Computed values

Compound & Space group & Functional & Remark & Result & expt. \\
\hline
Ce5P4S & Immm & DFT (r2SCAN) & - & principal EFG component V_zz at the S site 0.52 ×10²¹ V/m²; EFG asymmetry parameter η at the S site 0.61; S quadrupolar coupling constant C_Q (absolute value) 0.866 MHz; highest-frequency S NQR line 0.459 MHz & - \\
ScY5S6 & C2/m & DFT (r2SCAN) & - & bulk elastic modulus 100 GPa & - \\
Zn6Cu2Pd & P-62m & DFT (r2SCAN) & - & absorption cross section per unit volume of a small sphere in water from 400 to 700 nm 16 μm²/μm³; absorption cross section per unit volume of a small sphere in water from 700 to 1350 nm 2.6 μm²/μm³ & - \\
KSrScSi2O7 & P21/c & DFT (r2SCAN) & - & convex hull distance ΔE_hull 0.0 meV atom⁻¹; cohesive energy 6.22 eV/atom; ρ_calc 3.59 g/cm3 & - \\
Ga3Hf5 & P63/mcm & DFT (r2SCAN) & - & ΔH_f -0.51 eV/atom & formation enthalpy = -363.2 kJ/mol, or -0.4705 eV/atom (298 K, direct synthesis calorimetry) \\
ZnAgSr6 & I4/mmm & DFT (r2SCAN) & - & average Bader volume of Sr 39.9 Å3; average Bader volume of Ag 48.4 Å3; average Bader volume of Zn 48.4 Å3 & - \\
CoNi & C2/m & DFT (r2SCAN) & - & intraband plasma frequency 6.95 eV; v_F,rms 4.84 ×10⁵ m/s; ρ_0 × λ 6.72 ×10⁻¹⁶ Ω m²; lowest plasma frequency ω_p 6.52 eV; ω_p,max 7.45 eV; best-axis ρλ 5.44 ×10⁻¹⁶ Ω m² & - \\
HgRhLa & Cmcm & DFT (r2SCAN) & - & CIELAB lightness L* 78; a* coordinate in CIELAB color space 2; b* coordinate in CIELAB colour space 5; C* 5 & - \\
NiSbAs & Pmn21 & DFT (r2SCAN) & - & d_NN(Ni–As) 2.36 angstrom; d_NN(Ni–Sb) 2.55 angstrom & - \\
PdVTa & P4/nmm & DFT (r2SCAN) & - & R(450 nm) 57 %; R(550 nm) 57 %; R(633 nm) 58 %; R(650 nm) 57 % & - \\
AlHfRu2 & P4/mmm & DFT (r2SCAN) & - & Im ε_inter at ħω = 0.5 eV 35; Im ε_inter at ħω = 0.75 eV 16; Im ε_inter at ħω = 1 eV 5.7; Im ε_inter at ħω = 1.25 eV 9.4; Im ε_inter at ħω = 1.5 eV 11; Im ε_inter at ħω = 2 eV 10 & - \\
Sn4Pd3ScSr2 & P-4m2 & DFT (r2SCAN) & - & G-modulus 21.5 GPa; E-modulus 58.6 GPa; ν 0.36; ρ_calc 6.92 g/cm3; B 70.7 GPa; A^U 0.32 & - \\
NpLaLi2O2Te2 & P4mm & DFT (r2SCAN) & - & d_NN(Np–O) 2.38 angstrom; d_NN(La–O) 2.41 angstrom; d_NN(Li–Te) 2.73 angstrom & - \\
PaSrRb2Se4 & P2/m & hybrid DFT (HSE06) & - & theoretical minimum direct energy gap 2.30 eV & - \\
InScCl6 & C2 & r²SCAN+rVV10 & - & ΔH_f -1.97 eV/atom & - \\
Ag2SrSb2 & P4/nmm & r²SCAN+rVV10 & - & CIELAB lightness L* 67; a* coordinate in CIELAB color space -2; b* coordinate in CIELAB colour space -7; C* 7 & - \\
C3H9AlCl3P & P21/m & r²SCAN+rVV10 & - & convex hull distance ΔE_hull 0.0 meV atom⁻¹; cohesive energy 3.89 eV/atom; ρ_calc 1.56 g/cm3 & - \\
Sc2MgIr4Ga & P4/mmm & DFT (r2SCAN) & - & Im ε_inter at ħω = 0.5 eV 9.5; Im ε_inter at ħω = 0.75 eV 11; Im ε_inter at ħω = 1 eV 16; Im ε_inter at ħω = 1.25 eV 26; Im ε_inter at ħω = 1.5 eV 32; Im ε_inter at ħω = 2 eV 23 & - \\
MgHfZr2N4 & P2/m & DFT (r2SCAN) & - & d_NN(Hf–N) 2.24 angstrom; d_NN(Mg–N) 2.24 angstrom; d_NN(Zr–N) 2.26 angstrom & - \\
Pd5HfP & P4/mmm & DFT (r2SCAN) & - & theoretical VBM–CBM gap 0.00 eV & - \\
Ga2CuPt4Cr & P4/mmm & DFT (r2SCAN) & - & mean Bader effective charge Q_B of Cr 1.04 e; mean Bader effective charge Q_B of Pt -0.75 e; mean Bader effective charge Q_B of Cu 0.34 e; mean Bader effective charge Q_B of Ga 0.80 e & - \\
Y2TlCsS4 & P-6m2 & r²SCAN+rVV10 & - & DOS effective mass m_d* of the conduction band 3.0 mₑ; effective density of states for electrons at T = 300 K 1.3e+20 cm^-3; ΔE to next CB 0.24 eV; valence-band hole effective mass 0.90 mₑ; m_dh* 1.1 mₑ; 300 K effective density of valence-band states N_V 3e+19 cm^-3 & - \\
YAgSeS & P21 & r²SCAN with spin–orbit coupling & - & energy separation of the spin-split valence bands 0.00 meV; valence-band spin-splitting coefficient α 0.07 eV Å; conduction-electron spin splitting 0.00 meV & - \\
YZr2Si2 & P4/mbm & DFT (r2SCAN) & - & CIELAB lightness L* 75; a* coordinate in CIELAB color space 1; b* coordinate in CIELAB colour space 3; C* 4 & - \\
MoNb5Sb2 & P-4m2 & DFT (r2SCAN) & - & real relative permittivity (n² − k²) at 633 nm 5.7; imaginary part of the dielectric constant at a wavelength of 633 nm 33 & - \\
Ir2HoSi2 & P4/nmm & DFT (r2SCAN) & - & (ρλ)_max (worst transport axis) 42.8 ×10⁻¹⁶ Ω m² & - \\
Cu3Co(OH)6Cl2 & P21 & hybrid DFT (HSE06) & - & theoretical VBM–CBM gap 3.53 eV & - \\
Ho(CH3ON)2(HCO2)3 & C2 & DFT (r2SCAN) & - & ΔH_f -1.07 eV/atom & - \\
Au7Ca3Si4 & Imm2 & DFT (r2SCAN) & - & CIELAB lightness L* 77; a* coordinate in CIELAB color space 2; b* coordinate in CIELAB colour space -1; C* 3 & - \\
CuIrZr & Cmcm & DFT (r2SCAN) & metallic, and in good metals electrons carry most of the heat & ratio of bulk modulus to shear modulus 2.90; compressional wave velocity 4.81 km/s; transverse speed of sound 2.34 km/s; average sound velocity 2.63 km/s; Θ_D 308 K; minimum lattice thermal conductivity 0.82 W/m-K & - \\
Ag4PoSe & Amm2 & DFT (r2SCAN) & - & d_NN(Ag–Se) 2.79 angstrom; d_NN(Ag–Po) 2.96 angstrom & - \\
MnK3F6 & P21/c & r²SCAN+U & - & dE_g/dP -3.0 meV/GPa; theoretical derivative of the band gap with respect to ln V 0.12 eV; theoretical direct band gap deformation potential ∂E_g,dir/∂ln V -0.05 eV; logarithmic derivative of the magnetic moment with respect to volume 0.04; B 39.3 GPa & - \\